First-principles data

| Crystal | Symmetry | Case | expt. | Theory | Average volume per atom [Å^3/atom] |
|---|---|---|---|---|---|
| A15 CoV3 | - | - | - | PBEsol | 12.1 |
| delafossite AlCuO2 | R-3m | +0.5% biaxial strain in the (0001) plane | unstrained AlCuO2 (R-3m): volume 10.04 Å³/atom (diffraction) | PET-OMAD-S (machine-learned potential) | 10.0 |
| hcp Ti | - | -1.5% biaxial strain in the (0001) plane | unstrained Ti (P63/mmc): volume 17.64 Å³/atom (diffraction) | r²SCAN | 17.0 |
| C2HfNb | P4/mmm | 1 + 1 superlattice | - | PET-OMAD-S (machine-learned potential) | 11.6 |
| C4Nb2TaTi | I-4m2 | - | - | PBEsol | 10.7 |
| scheelite-type CaMoO4 | - | - | volume 12.98 Å³/atom (diffraction) | PET-OMAD-S (machine-learned potential) | 12.8 |
| VAs | P63/mmc | - | - | LDA | 14.3 |
| B2 IrAl | Pm-3m | at 2 GPa | - | AM05 | 13.2 |
| LuAuGe | P63mc | at 12 GPa | LuAuGe (P63mc) at ambient pressure: volume 19.68 Å³/atom (diffraction) | MACE-MPA-0 (machine-learned potential) | 18.2 |
| B6Mg2Y | R-3m | - | - | PBEsol | 10.4 |
| CsCl-type AuMg | - | - | volume 17.48 Å³/atom (diffraction) | PBEsol | 17.3 |
| Al3Ti | P4/mmm | - | - | EAM (force field) | 17.0 |
| Al2GaSb3 | P3m1 | - | - | LDA | 28.2 |
| rock-salt MgS | Fm-3m | +2% uniaxial strain along [001] | unstrained MgS (Fm-3m): volume 17.61 Å³/atom (diffraction) | SevenNet-0 (machine-learned potential) | 17.9 |
| GeSi3 | P3m1 | -1.5% uniaxial strain along [0001] | - | SCAN | 20.4 |
| Sb2SrZn2 | P-3m1 | +3% biaxial strain in the (0001) plane | unstrained Sb2SrZn2 (P-3m1): volume 27.06 Å³/atom (diffraction) | PBEsol | 27.4 |
| Heusler MgNi2Sb | - | - | volume 13.84 Å³/atom (diffraction) | WC | 14.4 |
| zinc-blende CdSe | - | - | CdSe (P63mc): volume 28.05 Å³/atom (diffraction) | revPBE+D3(BJ) | 28.9 |
| CdSeTeZn | P3m1 | - | - | Stillinger-Weber (force field) | 27.8 |
| Ge | - | at 1.5 GPa | Ge (Fd-3m) at ambient pressure: volume 22.64 Å³/atom (298 K, diffraction) | PET-OMAD-S (machine-learned potential) | 22.3 |
| brucite H2MgO2 | P-3m1 | +1% uniaxial strain along [11-20] | unstrained H2MgO2 (P-3m1): volume 8.20 Å³/atom (diffraction) | PBE+D3(BJ) | 7.9 |
| As2B3N | P3m1 | - | - | r²SCAN | 11.2 |
| ClNa | - | - | volume 22.42 Å³/atom (295 K, diffraction) | PBEsol | 22.1 |
| BN | F-43m | at 12 GPa | BN (F-43m) at ambient pressure: volume 5.91 Å³/atom (diffraction) | non-SCC DFTB (tight binding) | 6.1 |